Calculated properties

Calculations on the (110) surface plane of RbCl (rubidium chloride) (Pm-3m) (d<sub>slab</sub> = 13.7 Å) with PBE+D3(BJ) yield an EA of 1.14 eV. Experiment gives RbCl (Fm-3m) an electron affinity of 0.5 eV (film, photoelectric yield with synchrotron radiation).

With LDA, we obtain for a 2D slab of ordered In<sub>0.5</sub>Ga<sub>0.5</sub>Se (R3m) (4 layers thick) (remark: doubtful) an EA of 4.80 eV.

Calculations on a 2D slab of ordered W<sub>0.5</sub>Mo<sub>0.5</sub>Se<sub>0.5</sub>Te<sub>1.5</sub> (P2<sub>1</sub>/m) (1-layer) with HSE06@PBE (remark: doubtful) yield an EA of 3.19 eV.

With rSCAN, we obtain for the (110) surface plane of ordered Ga<sub>0.5</sub>Al<sub>0.5</sub>N (P4/mmm) (d<sub>slab</sub> = 4.1 Å) an EA of 3.14 eV.

Calculations on the (10-10) surface plane of wurtzite indium mononitride (d<sub>slab</sub> = 9.3 Å) with GGA-PBE yield an EA of 4.78 eV. As measured, InN (P63mc) has an electron affinity of 5.8 eV.

With GGA-PBEsol, we obtain for a 2D slab of BiOBr (bismuth(III) oxybromide) an EA of 4.80 eV.

Calculations on the (0001) surface plane of quartz-type germanium(IV) oxide (d<sub>slab</sub> = 19.0 Å) with GGA-PBE yield an EA of 4.97 eV.

Calculations on the (001) surface of MgO (Pm-3n) (6.6 Å film) with HSEsol yield an EA of 3.51 eV. As measured, MgO (Fm-3m) has an electron affinity of 1.2 eV.

With GGA-PBEsol, we obtain for the (110) surface plane of SiO<sub>2</sub> (silicon(IV) oxide) (I-4) (d<sub>slab</sub> = 18.8 Å) an EA of 4.44 eV. When SiO2 (amorphous) is measured, the electron affinity is 0.9 eV (300 K, approximate).

Calculations on the (010) surface plane of orthorhombic magnesium silicon nitride (Pna2<sub>1</sub>) (d<sub>slab</sub> = 16.2 Å) with PBE+D3(BJ) yield an EA of 2.61 eV.

With HSE06@PBE, we obtain for the (111) surface plane of CaF<sub>2</sub> (calcium difluoride) (Fm-3m) (d<sub>slab</sub> = 15.7 Å) an EA of 1.07 eV.

Calculations on the (11-20) surface plane of NaLaOSe (R3m) (d<sub>slab</sub> = 12.0 Å) with HSE06@PBE yield an EA of 2.08 eV.